{"formula": "B4 K2 N4 S1", "sg": "P6_3/mmc", "xc": "r²SCAN", "heat of formation [eV atom⁻¹]": -1.30}
{"formula": "B3 C1 P3 Si1", "sg": "P3m1", "xc": "r²SCAN", "heat of formation [eV atom⁻¹]": -0.37}
{"formula": "In8 Pt3", "sg": "Cmmm", "xc": "PBE", "heat of formation [eV atom⁻¹]": -0.36}
{"formula": "Al3 Mo1", "sg": "Immm", "xc": "r²SCAN", "heat of formation [eV atom⁻¹]": -0.31}
{"formula": "In1 Ni2 Y3", "sg": "Amm2", "xc": "r²SCAN", "heat of formation [eV atom⁻¹]": -0.45}
{"formula": "NaCl-type RbH", "xc": "r2SCAN+rVV10", "heat of formation [eV atom⁻¹]": -0.28, "experiment": "formation enthalpy = -0.26 eV/atom (rock-salt, 298 K)"}
{"formula": "Bi2(TeO3)3", "sg": "P63/m", "xc": "r²SCAN", "heat of formation [eV atom⁻¹]": -1.10}
{"formula": "Cl6 Li2 Pd1", "sg": "P-1", "xc": "r2SCAN+rVV10", "heat of formation [eV atom⁻¹]": -1.29}
{"formula": "Ge1 Se1 Th1", "sg": "I4/mmm", "xc": "r2SCAN+rVV10", "heat of formation [eV atom⁻¹]": -1.47}
{"formula": "Be3 Fe1", "sg": "Pm-3m", "case": "no spin", "xc": "PBE", "heat of formation [eV atom⁻¹]": -0.15}
{"formula": "F4 Na1 Sb1", "sg": "Cmm2", "xc": "r²SCAN", "heat of formation [eV atom⁻¹]": -2.59}
{"formula": "TlNbF6", "sg": "R-3", "xc": "r²SCAN", "heat of formation [eV atom⁻¹]": -3.10}
{"formula": "Fe2 P2 Pr1", "sg": "I4/mmm", "xc": "r²SCAN", "heat of formation [eV atom⁻¹]": -0.87}
{"formula": "Ag1 Ca2 Si1", "sg": "C2/m", "xc": "r²SCAN", "heat of formation [eV atom⁻¹]": -0.42}
{"formula": "Na1 O6 Ra3 Sb1", "sg": "R-3c", "xc": "r²SCAN", "heat of formation [eV atom⁻¹]": -2.40}
{"formula": "Cl3 Tl1", "sg": "R-3c", "xc": "r2SCAN+rVV10", "heat of formation [eV atom⁻¹]": -0.90, "experiment": "Cl3 Tl1 (monoclinic, C2/m): formation enthalpy = -315.1 kJ/mol (298 K)"}
{"formula": "Pd3ThSe4", "sg": "Pm-3n", "xc": "r²SCAN", "heat of formation [eV atom⁻¹]": -0.94}
{"formula": "In1 Mg1", "sg": "P4/mmm", "xc": "r²SCAN", "heat of formation [eV atom⁻¹]": -0.14}
{"formula": "ZrGeP", "sg": "P4/nmm", "xc": "r²SCAN", "heat of formation [eV atom⁻¹]": -0.85}
{"formula": "HfCu4In", "sg": "P63mc", "xc": "r²SCAN", "heat of formation [eV atom⁻¹]": -0.13}
{"formula": "C15 ZrFe2", "sg": "Fd-3m", "xc": "r²SCAN", "heat of formation [eV atom⁻¹]": -0.20, "experiment": "formation enthalpy = -75 kJ/mol (give or take 0.021, at 298 K, from a review of thermodynamic studies)"}
{"formula": "ThGeTe", "sg": "P4/nmm", "xc": "r²SCAN", "heat of formation [eV atom⁻¹]": -1.10}
{"formula": "Ru2 Th1 Y1", "sg": "Pm-3m", "xc": "r2SCAN+rVV10", "heat of formation [eV atom⁻¹]": -0.39}
{"formula": "Cu2 Se4 Th1 Tl2", "sg": "C2/m", "xc": "r2SCAN+rVV10", "heat of formation [eV atom⁻¹]": -0.92}
{"formula": "C15b LaMgNi4", "xc": "r²SCAN", "heat of formation [eV atom⁻¹]": -0.24}
{"formula": "Ba1 Pt1 Sr1", "sg": "F-43m", "xc": "r2SCAN+rVV10", "heat of formation [eV atom⁻¹]": -0.64}
{"formula": "Ca26 Mg1 O27", "sg": "Fm-3m", "xc": "r2SCAN+rVV10", "heat of formation [eV atom⁻¹]": -3.26}
{"formula": "K2CuIrCl6", "sg": "R-3", "xc": "rev-vdW-DF2", "heat of formation [eV atom⁻¹]": -1.20}
{"formula": "Al1 Ga15 H16 O32", "sg": "P2", "xc": "r²SCAN", "heat of formation [eV atom⁻¹]": -1.75}
{"formula": "Cu2Ge5Te4Se8", "sg": "I-4", "xc": "r²SCAN", "heat of formation [eV atom⁻¹]": -0.20}
{"formula": "S9 Sb4 Te3 Tl12", "sg": "R3", "xc": "HSE06+D3", "heat of formation [eV atom⁻¹]": -0.32}
{"formula": "L12 TiCo3", "xc": "r²SCAN", "heat of formation [eV atom⁻¹]": -0.16}